Calculated properties

WC-type TaC in #187 by PBEsol => atomic volume 11 Å³ per atom [expt.: TaC (Fm-3m): volume = 11.04 Å³/atom (diffraction)]